DFT results

TaZrSiGe in Pmm2, +1% (010) biaxial strain by PET-OMat-S (machine-learned potential) -> volume 18 Å³ per atom
HgPbS2 in P3m1 by r²SCAN+rVV10 -> volume 30 Å³ per atom
GeTiO4 in P-3m1, +1.5% uniaxial strain along [11-20] by MACE-MPA-0 (machine-learned potential) -> volume 23 Å³ per atom
SnSi2O6 in C2 by MACE-MPA-0 (machine-learned potential) -> volume 15 Å³ per atom
cubic perovskite BaNbO3 in Pm-3m by AM05 (remark: doubtful: the pseudopotential, basis or grid may have caused an error) -> volume 14 Å³ per atom; vs measured: volume = 13.18 Å³/atom (diffraction)
InScN2 in P-6m2, uniaxially strained by +1.2% along [0001] by GGA-PBEsol -> volume 14 Å³ per atom
Mg2Br3I in P-6m2 by GGA-PBE -> volume 34 Å³ per atom
CoMo2S4 in C2/m, +2% (010) biaxial strain by GGA-PBE -> volume 16 Å³ per atom; vs measured: unstrained CoMo2S4 (C2/m): volume = 15.82 Å³/atom (diffraction)
tetragonal bismuth(III) oxychloride in P4/nmm by RPBE+D3 -> volume 20 Å³ per atom; vs measured: volume = 18.52 Å³/atom (diffraction)
AlGa3In2N6 in Cm by PET-MAD-S 1.6 (machine-learned potential) -> volume 13 Å³ per atom
NiRuGe2 in Pmc2_1, +1.2% (001) biaxial strain by PET-OMat-S (machine-learned potential) -> volume 15 Å³ per atom
GaTa in P4/mmm by PW91 -> volume 17 Å³ per atom
cubic double perovskite OsMgBa2O6, at 3 GPa by PET-OMat-S (machine-learned potential) -> volume 13 Å³ per atom
HfSiCSn in Pmm2 by vdW-DF-cx -> volume 18 Å³ per atom
selenium monosulfide in P2, at 4.5 GPa by PET-OMat-S+D3(BJ) (machine-learned potential) -> volume 21 Å³ per atom
GeBi3SbSe7 in P3m1 by rev-vdW-DF2 -> volume 27 Å³ per atom